DFT results

r2SCAN run on WInO4 [P-3m1] finished: mean electron effective mass = 2.12 electron masses
PBE0@PBE run on LiRbSe [P4/nmm], +1.2% axial strain in the [100] direction finished: calculated band gap = 4.1 eV
PET-OMAD-S (machine-learned potential) run on AgCaSb [Pnma] finished: volume = 24 Å³ per atom [experiment: volume 24.75 Å³/atom (diffraction)]
PBEsol+DMFT run on VCo4Ga3 [I4/mmm] finished: largest lasting moment of a d shell in the paramagnet = 0.399 μB, largest instantaneous moment of a d shell = 1.789 μB, mass enhancement of the quasiparticles = 1.737
SevenNet-l3i5 (machine-learned potential) run on Lu5Se4P [I4/mmm] finished: volume = 22 Å³ per atom
AM05 run on rock-salt gallium monophosphide finished: bulk modulus = 100 GPa [experiment: GaP (cubic, F-43m): bulk modulus 89 GPa]
r2SCAN-L run on Ti2MoGe2Si4 [C222], -1.5% biaxial strain in the (100) plane finished: calculated band gap = 0.0 eV
MS2 run on As₂BIn₃N₂ [Cm] (remark: doubtful: it includes the strain energy of another functional's geometry) finished: formation energy = 0.1 eV per atom
SevenNet-l3i5 (machine-learned potential) run on ordered Ge₀.₅₆₂₅Si₀.₄₃₇₅ [P3m1] finished: volume = 22 Å³ per atom
r2SCAN run on Ta2VO6 [P42/mnm], -1% biaxial strain in the (100) plane (remark: not the ground state) finished: largest spin moment on one atom = 2.430 μB, energy relative to the unstrained cell = 2.015 meV/atom, mean in-plane stress, positive in tension = -2.639 GPa
bond-order (force field) run on ordered CdTe₀.₇₅Se₀.₂₅ [P-43m], ε_biax = +1.6% in the (001) plane, all other strains zero finished: energy relative to the unstrained cell = 4.450 meV/atom, mean in-plane stress, positive in tension = 1.337 GPa
PBEsol run on KMn2F7 [Cmmm] finished: lowest optical phonon at the zone centre (negative if imaginary) = -97.27 cm⁻¹
r2SCAN+D3(BJ) run on tetragonal CHN [I4mm] finished: lowest optical phonon at the zone centre (negative if imaginary) = 217.3 cm⁻¹
PBEsol run on MnS₄Y₂ [Fd-3m] finished: lowest optical phonon at the zone centre (negative if imaginary) = 51.32 cm⁻¹
r2SCAN run on ε-trinickel nitride finished: density of states within about 0.2 eV of the Fermi level = 0.570 states/eV per atom
r2SCAN run on Ag2CdSTe [P3m1] finished: formation energy = -0.2 eV per atom
PBEsol run on LaSc2ZnN [P4/mmm] (remark: without LO-TO splitting) finished: highest zone-center phonon frequency = 419 cm⁻¹
SCAN+rVV10 run on α-TeO2 [P41212], +3% biaxial strain in the (001) plane, other dimensions held finished: onset of strong absorption (10 per μm) = 3.550 eV, reflectance at 589 nm = 18.03 %, refractive index at 589 nm = 2.476, extinction coefficient at 589 nm = 0.000, refractive index at 193 nm = 1.769, extinction coefficient at 193 nm = 1.292 [experiment: unstrained TeO2 (P41212): refractive index 2.35]
HSE06 run on FeIr₃Pd₃ [Cm] (remark: not the ground state; doubtful: it includes the strain energy of another functional's geometry) finished: formation energy = 0.0 eV per atom
LDA run on C₂MnN₂S₂ [C2/m], parallel spins finished: net magnetic moment = 0.7 μB per atom
LDA run on BiCl₆V [R-3] finished: calculated band gap = 0.0 eV
MACE-MPA-0 (machine-learned potential) run on Sc₃Zn₄ [I4/mmm] finished: formation energy = -0.2 eV per atom
SevenNet-l3i5 (machine-learned potential) run on CoFeNi [Amm2] finished: shear modulus (Hill average) = 71.53 GPa, Young's modulus (Hill average) = 183.8 GPa, Poisson's ratio (Hill average) = 0.285, longitudinal speed of sound in a polycrystal = 5.158 km/s, transverse speed of sound in a polycrystal = 2.829 km/s, elastic Debye temperature = 425.6 K [experiment: CoFeNi (alloy, Fm-3m): shear modulus 65 GPa (isotropic average from single-crystal sound velocities), Young's modulus 174 GPa (isotropic average from single-crystal sound velocities); CoFeNi (Fm-3m): Poisson's ratio 0.35 (polycrystal)]
PBEsol run on SrMnO3 [R-3c], spins alternating (0001) planes finished: largest spin moment on one atom = 2.294 μB, energy relative to the ferromagnetic start = -160.0 meV per Mn atom [experiment: SrMnO3 (cubic, Pm-3m): ordered moment 2.6 μB (for Mn, 77 K)]
r2SCAN+D3(BJ)-ATM run on VWS3Se [P3m1] finished: volume = 19 Å³ per atom
SOGGA11 run on Ge₈NbV₃ [Immm] (remark: doubtful: it includes the strain energy of another functional's geometry) finished: formation energy = -0.3 eV per atom
PBE0 run on AgBaN [C2/c], +1.2% axial strain in the [010] direction finished: calculated band gap = 1.9 eV
LDA run on CoIrAgCu [Pmm2] finished: density of states within about 0.2 eV of the Fermi level = 1.255 states/eV per atom, mean Fermi velocity = 2.569 10⁵ m/s, spin polarisation near the Fermi level = -50.50 %, largest spin moment on one atom = 1.439 μB
r2SCAN+rVV10 run on C8H8N2Se2 [C2/c], at 3 GPa finished: mean electron effective mass = 0.91 electron masses
r2SCAN+D3(BJ) run on S₂Se₂VW [P-3m1] finished: elastic constant C13 = 9.81 GPa, elastic constant C33 = 53.85 GPa, elastic constant C44 = 14.29 GPa, largest spin moment on one atom = 0.965 μB, Poisson's ratio (Hill average) = 0.229
GLLB-SC run on strontium trisulfide (SrS₃) [Aea2], ε_biax = +2.4% in the (001) plane, all other strains zero finished: calculated smallest direct gap = 2.391 eV
PBEsol run on anosovite-type tritantalum pentanitride, +1.5% axial strain in the [100] direction finished: hole mass (harmonic mean over directions) = 0.545 m_e, energy relative to the unstrained cell = 2.308 meV/atom, uniaxial stress, positive in tension = 4.068 GPa